Calculated properties

In experiments on unstrained GaN (P63mc), the volume is 11.52 Å³/atom (diffraction).
Task: estimate the GFN1-xTB (tight binding) result for zinc-blende GaN (F-43m) (+1.5% uniaxial strain along [111]).
Answer: volume 13.0 Å³ per atom